Calculated properties

Calculations on PbMg3Cd8Zn4Te16 in I-4 with HSEsol yield a computed band gap of 1.1 eV.

With r2SCAN meta-GGA, we obtain for Y5Zr3N8 in #166 a formation energy of -2.0 eV per atom.

With r2SCANh, we obtain for Mg8Hg7Zn16GeS32 in P-42m a computed band gap with spin-orbit coupling of 1.63 eV, a density of 4.46 g/cm³ and an energy above competing phases of 54 meV/atom.

Calculations on SrZnB2O5 in #5 with derived from HSE06, and from the study of doping limits (r2SCAN, against HSE06's band edges) yield a span between the two doping limits of 2.92 eV.

Calculations on Hg2CdSeS2 in Cm with r2SCAN meta-GGA yield a magnetic moment of 0.0 μB per atom.

With r2SCAN meta-GGA, we obtain for bcc Na a formation energy of 0.0 eV per atom.

Calculations on 3R-MoSe2 with HSE06 hybrid DFT yield a computed band gap of 1.4 eV. In experiments on MoSe2 (3-layer polytype, R3m), the optical gap is 1.4 eV (nanostructure, 2 layers, 4 K, photoluminescence).

Calculations on a (101)-oriented surface of LiBa7W8O32 in #82 with r2SCAN meta-GGA yield a surface energy of 0.5 J/m².

Calculations on TiSiO4 in #141 (ISPIN = 1) with r2SCAN meta-GGA yield a volume of 10 Å³ per atom.

Calculations on Ca7Ce8Re8InH48 in F-43m with r2SCAN meta-GGA yield a density of 6.39 g/cm³, an energy above competing phases of -2 meV/atom and a cohesive energy of 3.64 eV/atom.

With DD-RSH-CAM with r2SCAN's spin-orbit coupling, we obtain for Tl3Sb2Cl9 in #62 a computed band gap of 3.9 eV.

Calculations on a (0001)-oriented surface of Cu3PO4 in #164 with HSE06, as a correction to r2SCAN yield an electron affinity by HSE06 of 3.91 eV and an ionisation energy by HSE06 at the most stable face of 5.88 eV.